First-principles data

When Ga2PSb (space group #115) is calculated with PBEsol+SOC, the calculated band-gap energy is 0.0 eV.
We ran GW (G0W0 from PBE) on yttrium tantalate (YTaO4) (space group #115) (under an applied pressure of 4.5 GPa) and found that its calculated band-gap energy is 3.8 eV. In the lab, YTaO4 (phase not stated) at ambient pressure shows an optical gap of 5.0 eV (luminescence excitation spectrum).
When Mo4S5Se3 (space group #156) (biaxially strained by +2% in the (0001) plane) is calculated with LDA (remark: doubtful: the gap is so narrow that the bands may be crossed or inverted), the calculated band-gap energy is 0.1 eV.
We ran HSE06@PBE on 2H-molybdenum ditelluride and found that its calculated band-gap energy is 1.1 eV. When it is measured, the band gap is 1.0 eV (2H).
We ran GW (G0W0 from PBE) on wurtzite aluminum nitride (space group #186) and found that its calculated band-gap energy is 5.8 eV. Experiment gives it a band gap of 6.2 eV (2H, 300 K).
When Pb3C2Ge (space group Cm) is calculated with r2SCAN, the calculated band-gap energy is 0.0 eV.
We ran SCAN on Br6K3Mo (space group #225) (in the K3MoCl6 lattice) and found that its calculated band-gap energy is 2.1 eV.
When MoW2 (space group #164) (biaxially strained by -0.75% in the (0001) plane) is calculated with PBEsol, the calculated band-gap energy is 0.0 eV.
We ran HSE06@PBE on hafnium silicate (HfSiO4) (space group #3) and found that its calculated band-gap energy is 6.5 eV. In experiments on HfSiO4 (amorphous), the band gap is 6.0 eV.
We ran HSE06 on As2LiNaSe4 (space group #8) (-2% [010] uniaxial strain) and found that its calculated band-gap energy is 0.9 eV.
We ran PBE on La2O7TaY (space group #65) and found that its calculated band-gap energy is 3.3 eV.
We ran r2SCAN on rock-salt magnesium sulfide (space group #225) ([001], [110] shear strain component = +1.8%) and found that its calculated band-gap energy is 3.4 eV.
When Co2Pd (space group #164) (biaxially strained by +0.75% in the (0001) plane) is calculated with LDA, the calculated band-gap energy is 0.0 eV.
When AlInN4Sc2 (space group #115) is calculated with r2SCAN, the calculated band-gap energy is 2.2 eV.
When AlCuI4 (space group #10) (under an applied pressure of 1.5 GPa) is calculated with r²SCAN+D3(BJ), the calculated band-gap energy is 0.7 eV.
We ran PBE0@PBE on GaInSe2 (space group #160) (remark: doubtful: the step to a band edge, which was taken from another method's bands, may not hold here) and found that its calculated band-gap energy is 1.2 eV.